{"formula": "double perovskite barium iron molybdate", "sg": "Fm3̄m", "case": "ε_biax = -2.4% in the (110) plane", "xc": "rSCAN", "net spin moment [μ_B/atom]": 0.40, "observed": "unstrained Ba2FeMoO6 (Fm-3m): saturation moment per atom 0.372 μB (polycrystal, 10 K, SQUID magnetometry)"}
{"formula": "cubic vanadium disulfide", "sg": "Pa3̄", "case": "parallel spins", "xc": "LDA+U", "net spin moment [μ_B/atom]": 1.00}
{"formula": "monoclinic MnPd₂", "sg": "C2/m", "xc": "DFT (PBEsol)", "net spin moment [μ_B/atom]": 0.00}
{"formula": "tetragonal copper iron sulfide", "sg": "I4̄", "case": "uniaxial [001] strain of +1.5%", "xc": "optB88-vdW", "net spin moment [μ_B/atom]": 0.00}
{"formula": "tetragonal Fe₆GaGe", "sg": "P4/mmm", "xc": "r2SCAN+SOC", "net spin moment [μ_B/atom]": 1.80}
{"formula": "tetragonal KCo₂S₂", "sg": "I4/mmm", "xc": "r2SCAN+rVV10", "net spin moment [μ_B/atom]": 1.00}
{"formula": "rhombohedral Ti₂CrN", "sg": "R3m", "xc": "DFT (r2SCAN)", "net spin moment [μ_B/atom]": 0.67}
{"formula": "tetragonal Ta₄RhFe₃", "sg": "P4/mmm", "xc": "DFT (r2SCAN)", "net spin moment [μ_B/atom]": 0.52}
{"formula": "tetragonal RhCo₃Ni₂Ga₆", "sg": "I4/mmm", "case": "same cell size and shape as RhCo₃Ni₂Al₆", "xc": "DFT (r2SCAN)", "remark": "doubtful", "net spin moment [μ_B/atom]": 0.27}
{"formula": "tetragonal FeCo₄Zn₅", "sg": "P4/mmm", "xc": "DFT (r2SCAN)", "net spin moment [μ_B/atom]": 0.90}
{"formula": "EuCuSBr", "sg": "P4/nmm", "xc": "r2SCAN+SOC", "net spin moment [μ_B/atom]": 1.73}
{"formula": "trigonal VSn₃Se₈", "sg": "P3̄m1", "xc": "r2SCAN+D3(BJ)", "net spin moment [μ_B/atom]": 0.10}
{"formula": "ZrCoNiCu", "sg": "Pmmm", "case": "on the lattice of TiCoNiCu", "xc": "PBEsol+SOC", "net spin moment [μ_B/atom]": 0.00}
{"formula": "hexagonal CsTiI₃", "sg": "P6₃/mmc", "case": "ε_biax = +1% in the (101̄0) plane", "xc": "hybrid DFT (HSE06)", "net spin moment [μ_B/atom]": 0.40}
{"formula": "Y2Mn3NiSi4", "sg": "P-4m2", "xc": "DFT-LDA", "net spin moment [μ_B/atom]": 0.32}
{"formula": "orthorhombic FeNi₅", "sg": "Cmmm", "xc": "DFT (PBEsol)", "net spin moment [μ_B/atom]": 0.96}